Calculations on chalcopyrite silver gallium sulfide with rev-vdW-DF2 yield a calculated band gap of 0.7 eV. Experiment gives it a band gap of 2.76 eV (chalcopyrite).
Calculations on the point defect Ca_K in orthorhombic potassium zirconate in #62 (on 1 of 8 sublattice sites) with r2SCAN yield a mean distance from the doped site to its 6 nearest neighbours of 2.580 Å and a change in volume per atom of 4.066 %.
Calculations on the (100) surface of B3N2As in Imm2 (7.1 Å film) with PBE yield an ionization energy of 5.6 eV.
With HSE06, we obtain for cubic cesium hexafluoromanganate(IV) in #225 a calculated band gap of 5.4 eV.
Calculations on orthorhombic indium monoselenide in #58 with LAK (remark: doubtful: it includes the strain energy of another functional's geometry) yield an energy of formation of -0.6 eV/atom. Measurements on InSe (R3m) find a formation enthalpy of -118 kJ/mol (powder, 298 K, standard enthalpy from Barin's thermochemical tables).
Calculations on the (001) monoclinic Ga₄Ru₃ surface in #12 (4.8 Å thin film) with PBEsol yield a mean distance to the nearest neighbour of 2.487 Å, a distance between the film's outermost nuclei of 3.170 Å and a shortest distance between two atoms of 2.485 Å.
Calculations on Bi substituting for Pb (site 2 of 2) in Pb2Ge5Si5 in P3m1 (1 in 6) with r2SCAN yield a density of states within about 0.4 eV of the Fermi level of 0.145 states/eV per atom.
With PW91, we obtain for C substituting for N (site 2 of 2) in β-Si3N4 in P63/m (6.25% C) a calculated widest gap near the Fermi level of 3.114 eV. As measured, undoped Si3N4 (amorphous) has a band gap of 5.0 eV (approximate value).
With WC, we obtain for the (100) monoclinic Au₅Pt surface in #12 (21.2 Å thin film) a work function of 5.3 eV.
With HSE06, we obtain for the (112̄0) trigonal Al₂AsBi surface in #156 (6.4 Å thin film) a calculated band gap of 0.8 eV.
Calculations on a sheet of WMoTe4 (under +0.8% of biaxial strain in its plane) with PBE yield an electron affinity of 3.8 eV.
Calculations on the (112̄0) hexagonal titanium monosulfide surface in #187 (4.9 Å thin film) with BLYP (remark: doubtful: it includes the strain energy of another functional's geometry) yield a surface energy of 1.0 J/m2.